Computed values

Crystal, Symmetry, Theory, Remark, Formation energy per atom [eV atom⁻¹], lab value
Fe1 Mn1 Ni1, No. 107, RPA@PBEsol, doubtful: it includes the strain energy of another functional's geometry, 0.10, -
H2 Li1 N1, No. 113, SevenNet-l3i5+D3(BJ) (machine-learned potential), -, -0.55, "H2 Li1 N1 (I-4): formation enthalpy -179.5 kJ/mol (powder, 298.15 K, National Bureau of Standards selected thermochemical value)"
InCu, Pmma, SevenNet-l3i5 (machine-learned potential), -, 0.07, -
Al4 C2 Fe3 Mn1 Y2, No. 69, DFT (r2SCAN), -, -0.22, -
Hf1 Mo1 S3 Te1, No. 156, hybrid DFT (HSE06), doubtful: it includes the strain energy of another functional's geometry, -1.00, -
ordered Ba₀.₇₅Sr₀.₂₅O₂, No. 71, MACE-MPA-0+D3(BJ) (machine-learned potential), -, -2.14, -
ordered NaIn₀.₅Al₀.₅S₂, No. 82, PET-OMAD-S (machine-learned potential), -, -1.04, -
Ga1 Mg1 Ru1, No. 47, RPA@PBEsol, doubtful: it includes the strain energy of another functional's geometry, -0.22, -
Cd1 Pb3 Se2 Te2, No. 166, hybrid DFT (HSE06), -, -0.51, -
Cd2 Hg2 Mg1 S6 Zn1, No. 8, hybrid DFT (HSE06), -, -0.76, -
MgZnAl, I4mm, MS-B86bl, -, -0.02, -
C15b MgCu₄Sn, -, OFR2, -, -0.12, -
Ag2 Cl6 Te1, No. 148, HSE06+D3(BJ), -, -0.63, -
H6 Ir1 K1 Pb1, No. 216, SevenNet-0 (machine-learned potential), -, -0.24, -
Ga1 O12 Sc6 Y1, No. 148, SevenNet-l3i5+D3(BJ) (machine-learned potential), -, -3.38, -
Cu4 In1 Nb1, No. 216, vdW-DF-cx, "doubtful: a missing or small moment may come from starting with too little spin, or none", 0.11, -
Ba1 Cd1 Pt1 Sn2, No. 44, hybrid DFT (HSE06), -, -0.66, -
Cu1 Mo4 Nb1 Pt2, No. 115, SOGGA11, -, -0.18, -
SrZrNi2, P4/mmm, DFT (r2SCAN), -, -0.14, -
Cd1 Mg4 O6 Zn1, No. 12, DFT (r2SCAN), -, -2.40, -
Hg2 Mg1 S1 Se2, No. 36, DFT (LDA), doubtful: it includes the strain energy of another functional's geometry, -0.57, -
H6 Ir1 K2 Na1, No. 225, RPA@r2SCAN, -, -0.40, -
Cu2 Ti5 W1, No. 139, DFT (PBEsol), -, -0.05, -
ordered Cs₀.₅Rb₁.₅Te₀.₅Se₀.₅, No. 24, DFT (r2SCAN), -, -1.23, -